Simulation summary

At the MACE-MPA-0 (machine-learned potential) level, Ge7Si3 [R3m] (remark: without LO-TO splitting) shows an ω_max(Γ) of 388 cm-1.

At the DFT-r2SCAN level, LaZnAl [Imm2] ((001)-plane biaxial strain: +2%) (remark: without LO-TO splitting) shows an ω_max(Γ) of 260 cm-1.

As measured, YTaO4 (P2/c) has a Young's modulus of 182 GPa (film, nanoindentation). At the PET-OMAD-S (machine-learned potential) level, yttrium tantalate (YTaO4) [I41/amd] shows a Voigt–Reuss–Hill shear modulus of 41.59 GPa, a Young's modulus (Voigt–Reuss–Hill average) of 113.1 GPa, a C11 of 243.3 GPa, a C12 of 64.76 GPa, a C13 of 85.54 GPa and a C33 of 252.3 GPa.

At the r2SCAN+D3(BJ) level, Ga5N4 [R-3m] shows a V/N of 10.2 A^3/atom.

At the DFT (LDA) level, AgNCO [Cmcm] ((010) plane strained biaxially by +1.6%, remaining dimensions unchanged) (remark: doubtful: it relaxed to a cell whose proportions differ from the given one's by over 8%) shows a strain energy of 0.785 meV/atom and an average in-plane stress (tensile positive) of 0.951 GPa.

According to HSEsol, Zr3C [Immm] has a density of states within about 0.2 eV of the Fermi energy of 0.615 states/eV per atom and an avg. Fermi velocity vF of 3.698 10⁵ m/s.

At the HSE06+D3(BJ) level, ZrTe2S [P21/m] (remark: without LO-TO splitting) shows an ω_max(Γ) of 316 cm-1.

At the rVV10 level, Hf6PtAl2 [P-62m] shows a computed electronic band gap of 0.00 eV.

According to DFT-PBEsol, Ti3C2 [R-3c] (fixed Mo3C2 cell) has an e-ph resistivity at 300 K (I ∥ ab) of 38.26 μΩ·cm, a phonon contribution to the c-axis resistivity at 300 K of 78.38 μΩ·cm, an EPC constant λ of 0.390 and a mean free path le of conduction electrons at 300 K of 3.724 nm.

According to DFT-r2SCAN, Ba2SrNa [Cmmm] has a computed electronic band gap of 0.00 eV.

Experimentally, SiC (P63mc) has a volume of 10.34 Å³/atom (diffraction). According to PET-OMAD-S (machine-learned potential), 2H-silicon carbide [P63mc] has a V/N of 10.4 A^3/atom.

At the HSE12+SOC level, NbIr5Al4 [P4/mmm] shows a V/N of 13.7 A^3/atom.

At the DFT-PBEsol level, ordered W0.625Mo0.375 [Im-3m] shows an intrinsic resistivity at 300 K of 5.6 μΩ·cm.

At the HSE06+D3 level, SbNS2Cl6 [Immm] (external pressure of 1.5 GPa) (remark: without LO-TO splitting) shows an ω_max(Γ) of 1587 cm-1.

At the vdW-DF-cx level, AlSF [P3m1] shows a computed electronic band gap of 4.48 eV.

At the DFT-r2SCAN level, Ga2NAs [P3m1] (+1% biaxial strain in the (0001) plane, other dimensions held) shows an e-ph resistivity at 300 K (I ∥ ab) of 43.52 μΩ·cm, a phonon contribution to the c-axis resistivity at 300 K of 72.10 μΩ·cm, an EPC constant λ of 0.247 and a mean free path le of conduction electrons at 300 K of 13.57 nm.

According to MS0, AlGaSe5 [I-4] (external pressure of 2 GPa) has a V/N of 23.9 A^3/atom.

According to DFT-r2SCAN, Ti2NiAg [P4mm] has a mass density of 7.205 g/cc, an average nearest-neighbor distance ⟨dNN⟩ of 2.630 Å, a unit-cell parameter a of 3.085 Å, a lattice parameter c of 6.351 Å and an average nearest-neighbor distance at the 9-coordinate Ag site of 2.771 Å.

According to DFT (LDA), SnCdS2 [P4/mmm] has a heat of formation of -0.54 eV per atom.

According to r2SCAN+D4, Sr3BAsO3 [P63/mmc] (remark: doubtful) has a hole conductivity effective mass (directional harmonic mean) of 1.131 m0.

According to DFT-r2SCAN, CuIn3P2Se2 [P-4m2] has a bulk modulus K of 65 GPa.

At the PET-OMat-S (machine-learned potential) level, Rh2Sn3Pb [Fmm2] (remark: without LO-TO splitting) shows an ω_max(Γ) of 206 cm-1.

At the DFT-r2SCAN level, Ta2HfC3 [Immm] (fixed Ta2TiC3 cell) shows an average nearest-neighbor distance ⟨dNN⟩ of 2.202 Å and an average nearest-neighbor distance at the 6-coordinate Hf site of 2.225 Å.

According to DFT (LDA), GeSi6C [R3m] (at 15 GPa) has a V/N of 15.8 A^3/atom.